| Compound | Symmetry | System | Method | Remark | Result | lab value |
|---|---|---|---|---|---|---|
| tetragonal Al2Rh2Ca | P4/nmm, no. 129 | (100) facet, 4.3 Å thick film | LDA | - | DOS near EF (about ±0.2 eV) 0.621 states/eV per atom | - |
| Sc6In2N | Fm-3m | (111) surface, 20.6 Å film | LDA | - | E_vac − EF 4.04 eV | - |
| trigonal W3NbS5Te3 | P3m1, no. 156 | Cl on the Te site (site 1 of 3), site fraction 1/12 | r2SCAN+rVV10 | doubtful: the cells may differ in a second way, such as a distortion that only some of them made, so their differences needn't come from the stated change | DOS near EF (about ±0.4 eV) 0.286 states/eV per atom | - |
| orthorhombic CuZr2P | Amm2, no. 38 | Ag on the Cu site, site fraction 1/7 | HISS | - | DOS near EF (about ±0.4 eV) 0.415 states/eV per atom | - |
| orthorhombic CuNi3La | Imma, no. 74 | neutral Ni monovacancy (6-fold site), 30-atom supercell, referenced to the pure elements | PBEsol | - | defect formation enthalpy ΔHf 1.01 eV | - |
| monoclinic NiPdCo2Ge8 | C2, no. 5 | - | r2SCAN | - | cell volume per atom 15.0 Å3/atom | - |
| titanite-type CaGe2O5 | C2/c | - | HSE06 | - | calculated largest gap near EF 4.608 eV; calculated energy gap between occupied and unoccupied states 4.608 eV | - |
| tetragonal CdPb4S5 | I4/m, no. 87 | (001) facet, 5.9 Å thick film | PBEsol | - | ionisation energy 4.65 eV | - |
| monoclinic AlLaGeO5 | C2/c, no. 15 | F on the O site (3-fold site), site fraction 1/20 | HSE06 | doubtful: it includes the strain energy of another functional's geometry | substitution energy 1.71 eV | - |
| rhombohedral Fe9Hf2Sc | R-3m, no. 166 | neutral Fe monovacancy (site 1 of 3), 36-site supercell | PBEsol | doubtful: it relaxed to a cell whose proportions differ from the given one's by over 8% | DOS near EF (about ±0.4 eV) 1.092 states/eV per atom; spin polarization near EF -6.59 %; total magnetic moment per cell 35.2 μ_B; maximum site-projected spin moment 1.809 μ_B | - |
| BaPt4In6 | I-42m | - | optB88-vdW | - | calculated bandgap energy 0.00 eV | - |
| Ir3Zn7 | C2/m | (110) surface, 14.7 Å film | PBEsol | - | DOS near EF (about ±0.2 eV) 0.334 states/eV per atom | - |
| VPt | P4/mmm | (101) surface, 6.6 Å film | PET-OMAD-S (machine-learned potential) | - | surface energy γ 2.34 J/m² | - |
| cubic W4NbZr | F-43m, no. 216 | Hf on the Zr site, site fraction 1/4 | SCAN | - | DOS near EF (about ±0.4 eV) 0.552 states/eV per atom | - |
| orthorhombic InGeI3 | Cmcm, no. 63 | Pb on the In site, site fraction 1/6 | LDA | doubtful | total magnetic moment per cell 0.004 μ_B; maximum site-projected spin moment 0.001 μ_B | - |
| tetragonal ordered Ge0.8Si0.2 | I4_1/amd, no. 141 | neutral Ge-on-Si antisite, supercell of 50 atoms, under silicon-rich conditions | r2SCAN+rVV10 | - | defect formation enthalpy ΔHf -0.04 eV | - |
| monoclinic ordered BiSbS1.5Te1.5 | Pm, no. 6 | - | r2SCAN+D3(BJ) | - | cell volume per atom 30.1 Å3/atom | - |
| trigonal PbCs2F6 | P-3m1, no. 164 | - | r2SCAN+SOC | - | cell volume per atom 19.9 Å3/atom | - |
| cubic GaAgMgCa | F-43m, no. 216 | (110) facet, 4.9 Å thick film | r2SCAN | - | mean nearest-neighbour distance 2.845 angstrom; z_max − z_min of the slab's atomic positions 3.371 angstrom; closest atom–atom distance 2.798 angstrom | - |
| hexagonal Cu4Mn3Ge2 | P-62m, no. 189 | - | PBEsol | - | minimum optical phonon frequency ω_min at the Γ point (imaginary modes negative) 89.01 cm^-1 | - |
| skippenite (Bi2Se2Te) | R-3m | Hf substituting for Bi, 1 in 14 | mTASK | - | calculated largest gap near EF 1.782 eV; calculated energy gap between occupied and unoccupied states 0.000 eV | undoped Bi2Se2Te (alloy, R-3m): band gap = 0.25 eV (ARPES at 10-80 K) |
| monoclinic ordered Sn1.5Si1.5N4 | C2, no. 5 | neutral N monovacancy (site 3 of 4), 28-site supercell | PBEsol | doubtful: the moment doesn't fit the electron count, so bands are partly filled on this k-mesh | calculated largest gap near EF 0.810 eV; calculated energy gap between occupied and unoccupied states 0.000 eV | - |
| Mo2CoNiGe2 | Pmc21 | - | PBEsol | - | formation energy -0.23 eV per atom | - |
| triclinic Cu7Pd3 | P-1, no. 2 | Ag on the Pd site (next to 12 Cu), site fraction 1/9 | r2SCAN+rVV10 | - | DOS near EF (about ±0.4 eV) 0.317 states/eV per atom | - |
| monoclinic Cu2Ag7 | C2/m, no. 12 | (100) facet, 17.3 Å thick film | PBEsol | - | E_vac − EF 4.35 eV | - |
| hexagonal Ag2Ta | P6/mmm, no. 191 | - | LDA | - | DOS near EF (about ±0.4 eV) 0.386 states/eV per atom | - |
| orthorhombic Ga2Pd8Ge | Immm, no. 71 | neutral Ga-on-Pd antisite (next to 2 Ga, 2 Ge and 8 Pd), 33-atom supercell, referenced to the pure elements | PBEsol | - | defect formation enthalpy ΔHf -0.63 eV | - |
| rhombohedral ordered Cd0.8Hg0.2S0.2Te0.8 | R3m, no. 160 | - | EV93 | - | electron effective mass 0.08 mₑ | - |
| hexagonal Cu2NiCo | P-6m2, no. 187 | (11-20) facet, 4.9 Å thick film | HSE06 | doubtful: the cells may be in different spin or electronic states, so their differences needn't come from the stated change | DOS near EF (about ±0.2 eV) 0.338 states/eV per atom; spin polarization near EF 0.43 %; maximum site-projected spin moment 2.084 μ_B | - |
| trigonal Ta3HfC2As2 | P3m1, no. 156 | - | PET-OMat-S (machine-learned potential) | - | bulk modulus K 202 GPa | - |
| SnGePb5Si | P222 | - | WC | - | DOS near EF (about ±0.4 eV) 0.250 states/eV per atom | - |
| tetragonal NbCs2SeCl5 | I4mm, no. 107 | (100) facet, 7.3 Å thick film | HSE06 | - | ionisation energy 6.97 eV | - |